{"formula": "rhombohedral Cu3Au", "sg": "R-3m", "xc": "MS-B86bl", "mean density of states in a window of roughly ±0.4 eV centred on EF [states/eV per atom]": 0.267}
{"formula": "tetragonal Pt4Ti2HfSb4", "sg": "I-42m", "xc": "PBEsol", "volume [A^3/atom]": 22}
{"formula": "Mo2IrRh", "sg": "P4/mmm", "xc": "LDA", "remark": "doubtful: it includes the strain energy of another functional's geometry", "ΔE_mix vs. P4/mmm MoIr and P4/mmm MoRh [meV/atom]": -2.793}
{"formula": "tetragonal ordered In0.6Al0.4P", "sg": "I-4m2", "case": "(001) plane strained biaxially by +2%, remaining dimensions unchanged", "xc": "PBEsol", "E_strain [meV/atom]": 9.253, "average in-plane normal stress (+ tensile, − compressive) [GPa]": 3.051}
{"formula": "monoclinic TiSi3Ge4", "sg": "Pm", "xc": "PBEsol", "computed band-gap energy [eV]": 0.0}
{"formula": "trigonal barium disilicide", "xc": "PET-OMAD-S (machine-learned potential)", "elastic constant C44 [GPa]": 49.34, "ν_VRH": 0.234, "aggregate compressional wave velocity VP [km s⁻¹]": 4.717, "transverse sound velocity vt of the polycrystalline aggregate [km s⁻¹]": 2.782, "Debye characteristic temperature from elastic data [K]": 315.6, "expt.": "BaSi2 (Pnma): longitudinal speed of sound 4.1 km/s (measured sound velocity), Debye temperature 260 K"}
{"formula": "monoclinic ZnCd2MgS3O", "sg": "Pm", "xc": "MACE-MPA-0 (machine-learned potential)", "enthalpy of formation [eV/atom]": -1.0}
{"formula": "orthorhombic Al2Ru3Ta", "sg": "Cmmm", "xc": "HSE06", "enthalpy of formation [eV/atom]": -0.9}
{"formula": "triclinic In2MgSeS3", "sg": "P1", "case": "under uniaxial strain of +3.6% in the [100] direction, other dimensions fixed", "xc": "PBEsol", "computed band-gap energy [eV]": 1.6}
{"formula": "orthorhombic PdK2S2", "sg": "Immm", "xc": "CAM-B3LYP", "computed Eg^dir [eV]": 5.766}
{"formula": "rhombohedral CrY2N", "sg": "R-3m", "xc": "HSE06", "enthalpy of formation [eV/atom]": -0.7}
{"formula": "moganite (silica)", "case": "under biaxial strain of +1.5% in the (100) plane", "xc": "PBEsol", "static dielectric constant ε0": 4, "expt.": "unstrained SiO2 (amorphous, fused silica): static permittivity 3.78"}
{"formula": "tetragonal ordered In0.5Al0.5S", "sg": "I4/mcm", "xc": "r²SCAN", "volume [A^3/atom]": 23}
{"formula": "Ag3SO4F", "sg": "P-43m", "case": "-3% uniaxial strain along [110]", "xc": "r²SCAN", "lowest ω_opt(Γ) (< 0 if imaginary) [cm^-1]": 22.85}
{"formula": "tetragonal ordered Sn0.5Ge0.5O2", "sg": "I-4m2", "xc": "MACE-MPA-0+D3(BJ) (machine-learned potential)", "volume [A^3/atom]": 12}
{"formula": "BaMgAg2V2O8", "sg": "P-3", "case": "+0.75% uniaxial strain along [1-100]", "xc": "r²SCAN", "E_strain [meV/atom]": 0.249, "uniaxial stress (+ tensile, − compressive) [GPa]": 0.780}